| compound | space group | case | theory | remark | volume [Å³/atom] | measured |
|---|---|---|---|---|---|---|
| Ti3VSi2Ge2 | Pmmm | - | PBEsol | - | 14 | - |
| SnSi5 | #12 | -3% biaxial strain in the (100) plane | PET-MAD-S 1.6 (machine-learned potential) | - | 21 | - |
| SnGa8GeO16 | #2 | - | GFN1-xTB (tight binding) | - | 12 | - |
| MoWO6 | #225 | +0.5% uniaxial strain along [111] | PBE | - | 14 | - |
| Zr7HfN8 | #12 | -1.5% biaxial strain in the (001) plane | PBEsol | - | 12 | - |
| TaVH | Cm | -3% biaxial strain in the (001) plane | optB88-vdW | - | 11 | - |
| AlGaIn6N8 | #6 | at 9 GPa | PET-MAD-S 1.6 (machine-learned potential) | - | 14 | - |
| NiSb2 | Pnnm | - | revPBE | - | 22 | volume = 20.95 Å³/atom (diffraction) |
| B2 ZnAu | - | - | PBEsol | - | 15 | volume = 15.48 Å³/atom (diffraction) |
| ZnSiN2 (zinc silicon nitride) | #160 | at 10 GPa | PBE+D3 | - | 10 | - |
| Ga6SeS5 | Cm | - | SevenNet-l3i5+D3(BJ) (machine-learned potential) | - | 22 | - |
| Bi (bismuth) | #129 | at 1.5 GPa | MACE-MPA-0 (machine-learned potential) | - | 34 | Bi (R-3m) at ambient pressure: volume = 35.38 Å³/atom (diffraction) |
| Ti2ZrHfO8 | #12 | -0.5% biaxial strain in the (100) plane | PBEsol | - | 11 | - |
| L10 NiFe | P4/mmm | started as P4/mmm | EAM (force field) | - | 10 | volume = 11.49 Å³/atom (diffraction) |
| cubic perovskite BTO | - | started as Pm-3m | rigid-ion Morse (force field) | - | 13 | volume = 13.61 Å³/atom (diffraction) |
| ZrHf3O8 | #111 | -3% uniaxial strain along [001] | r2SCAN | - | 11 | - |
| Ga2TeSe | #156 | +2.4% biaxial strain in the (0001) plane | MACE-MPA-0+D3(BJ) (machine-learned potential) | - | 28 | - |
| InVScC | #187 | - | PBEsol | - | 15 | - |
| Cu5Mo2Ti3 | #156 | at 10 GPa | PBEsol | - | 13 | - |
| Hg4S3Se | #156 | - | r2SCAN | doubtful | 27 | - |
| RuNiGe2 | P21 | -1.6% biaxial strain in the (010) plane | PBEsol | - | 13 | - |
| Cd3Be2S4Te | #119 | - | PBEsol | - | 22 | - |
| NiCo3Fe4 | #123 | - | PBE | - | 12 | - |
| Co6Mn | #63 | - | SevenNet-l3i5 (machine-learned potential) | - | 11 | - |
| PtLi2H4 | #139 | - | MACE-MPA-0 (machine-learned potential) | - | 10 | - |
| NiCo5Fe6 | #65 | - | CHGNet 0.3.0 (machine-learned potential) | doubtful: it relaxed to a cell whose proportions differ from the given one's by over 8% | 11 | - |
| VAlCd4O8 | #10 | - | SevenNet-l3i5 (machine-learned potential) | - | 12 | - |
| Al6PNAs4 | #25 | - | PET-OMat-S (machine-learned potential) | - | 20 | - |
| Al4PAs2Sb | #25 | -1% uniaxial strain along [001] | PBEsol | - | 24 | - |
| zinc-blende ZnSe | F-43m | +3% biaxial strain in the (001) plane | PBEsol | - | 23 | unstrained ZnSe (F-43m): volume = 22.76 Å³/atom (diffraction) |
| Si5P6O25 | #148 | +3.6% biaxial strain in the (0001) plane | PET-OMat-S (machine-learned potential) | - | 13 | - |
| δ-molybdenum mononitride | #186 | - | PET-OMat-S (machine-learned potential) | - | 10 | volume = 10.01 Å³/atom (diffraction) |